{"formula": "ZrTaC(110)", "sg": "C2/m", "case": "t_film = 9.1 Å", "xc": "HSE06", "computed VBM–CBM gap [eV]": 0.00}
{"formula": "inverse Heusler Mn2CoGe(110)", "sg": "F-43m", "case": "t_film = 4.0 Å", "xc": "PBEsol", "computed VBM–CBM gap [eV]": 0.00}
{"formula": "AlP3", "case": "(10-11) film, about 10 Å thick, with Ga for the outermost Al", "xc": "HISS", "computed VBM–CBM gap [eV]": 0.69}
{"formula": "EuCd2Sb2(0001)", "sg": "P-3m1", "case": "t_film = 14.9 Å", "xc": "HSE06", "remark": "doubtful", "computed VBM–CBM gap [eV]": 0.49, "experiment": "bulk EuCd2Sb2 (P-3m1): band gap 0.52 eV (4 K, infrared transmission edge)"}
{"formula": "CdCo2F6", "sg": "P-31m", "case": "(10-10) surface, 17.9 Å film", "xc": "HSEsol", "remark": "doubtful: the cells may be in different spin or electronic states, so their differences needn't come from the stated change", "computed VBM–CBM gap [eV]": 3.60}
{"formula": "Ba2AuSe", "sg": "Pmmn", "xc": "PBEsol", "computed VBM–CBM gap [eV]": 0.00}
{"formula": "NdCo2P2", "sg": "I4/mmm", "xc": "BEEF-vdW", "computed VBM–CBM gap [eV]": 0.00}
{"formula": "Ba2CoN2", "sg": "I4/mmm", "case": "(001) surface, 12.7 Å film", "xc": "HSE06", "remark": "doubtful", "computed VBM–CBM gap [eV]": 0.89}
{"formula": "Ta2WMo8", "sg": "C2/m", "case": "(001) surface, 6.8 Å film", "xc": "HSE06", "computed VBM–CBM gap [eV]": 0.00}
{"formula": "ZrTi2SnSe8", "sg": "C2/m", "xc": "HSE12s", "computed VBM–CBM gap [eV]": 0.00}
{"formula": "NbCrS5", "sg": "P21/m", "case": "sheet, 1 layer", "xc": "HSE06", "computed VBM–CBM gap [eV]": 0.00}
{"formula": "MgGaAlS3Se", "sg": "P1", "xc": "revPBE0", "computed VBM–CBM gap [eV]": 4.64}